First-principles data

copper indium aluminum oxide CuIn2Al3O8 in Cm / DFT-r2SCAN / magnetic moment per atom 0.01 μB/atom
intermetallic Pt2CoNi in P2/m / RPBE / magnetic moment per atom 0.81 μB/atom
lithium iron oxide Li2FeO2 in P-3m1 / vdW-DF / magnetic moment per atom 0.80 μB/atom
LaCoO3 in Imma, -4.5% biaxial strain in the (010) plane, other dimensions held / DFT (LDA) / magnetic moment per atom 0.21 μB/atom; vs experimental value: LaCoO3 (phase not stated): saturation moment per atom 0.14 μB (epitaxial film under tensile strain)
hafnium nickel silicide Hf2Ni3Si4 in Cmce / DFT-PBE / magnetic moment per atom 0.00 μB/atom
bcc Fe in Im-3m / DFT-r2SCAN / magnetic moment per atom 2.71 μB/atom; vs experimental value: saturation moment per atom 2.22 μB (bulk)
FePt3 in P4/mmm, +1.5% biaxial strain in the (001) plane / DFT-PBEsol / magnetic moment per atom 0.00 μB/atom; vs experimental value: unstrained Fe0.25Pt0.75 (alloy, Fm-3m): saturation moment per atom 0.94 μB (4.2 K, magnetization)
MnCoSn4 in I422 / DFT-PBE (remark: not the ground state) / magnetic moment per atom 0.51 μB/atom
MnFeAsCl in P3m1, at 4 GPa / DFT-PBEsol / magnetic moment per atom 1.22 μB/atom
potassium manganese fluoride KMn2F6 in Imma / DFT-r2SCAN / magnetic moment per atom 1.00 μB/atom
cesium molybdenum sodium fluoride Cs2MoNaF6 in Fm-3m / HSE06@PBE / magnetic moment per atom 0.30 μB/atom
MnSb2Se2Te2, two-dimensional structure / DFT (LDA) / magnetic moment per atom 0.71 μB/atom